DFT results

Crystal; Symmetry; Case; Functional; Result; measured
orthorhombic ordered BeZnS0.5Te1.5; Pmm2; at 1 GPa; HSE06; mean atomic volume 23 Å3/atom; -
Zr3Pt2NiSi3; P3m1; -; r2SCAN; "D_calc 8.225 g/cm³; mean nearest-neighbour distance 2.562 Å; unit-cell edge length a 4.250 Å; c 10.41 Å; d_avg (Zr site to first-shell neighbours) 2.722 Å"; -
hexagonal Bi1 Cu1 O2; P6_3/mmc; -; LDA+U; directionally averaged hole effective mass (harmonic mean) 1.279 m₀; -
orthorhombic Si2 W3 Zr1; Fmm2; on the lattice of ZrTa3Si2; AM05; density of states within about 0.2 eV of the Fermi energy 0.834 states/eV per atom; -
orthorhombic Se3 Zr1; Cmcm; at 4.5 GPa; GFN1-xTB (tight binding); mean atomic volume 20 Å3/atom; Se3 Zr1 (P21/m) at ambient pressure: volume = 23.74 Å³/atom (diffraction)
tetragonal Si3 Y1; I4/mmm; -; MACE-MPA-0 (machine-learned potential); "elastic tensor component C44 52.56 GPa; Poisson's ratio (Voigt–Reuss–Hill average) 0.282; longitudinal wave velocity of the polycrystalline aggregate 6.263 km/s; vt (polycrystal) 3.451 km/s; Debye temperature (elastic) 439.7 K"; -
hexagonal Ge1 Hf3 Si2 Zr3; P-62m; +1.5% biaxial strain in the (11-20) plane, other dimensions held; HSE06; calculated energy gap 0.0 eV; -
La2Cu2PbSn; P-6m2; +1.6% biaxial strain in the (0001) plane, other dimensions held; r2SCAN; "density of states within about 0.2 eV of the Fermi energy 0.223 states/eV per atom; ΔE vs. the undeformed cell 7.038 meV/atom; average in-plane normal stress (+ tensile, − compressive) 2.954 GPa"; -